BEEF-vdW run on tetragonal CaCo2SiGa (space group #107), at the lattice parameters of CaCo2SiSb finished: density of states within about 0.2 eV of the Fermi level = 0.598 states/eV per atom
r2SCAN+D4 run on tetragonal CuAlSe2 (space group #84) finished: volume = 25.2 Å³/atom; vs lab value: CuAlSe2 (I-42d): volume 21.54 Å³/atom (diffraction)
TPSS run on MnP-type ZrTe (space group Pnma) finished: density of states within about 0.2 eV of the Fermi level = 0.426 states/eV per atom
r2SCAN+D3(BJ) run on monoclinic GaBrI2 (space group #12), under 4.5 GPa pressure (remark: without LO-TO splitting) finished: top optical phonon = 300 cm-1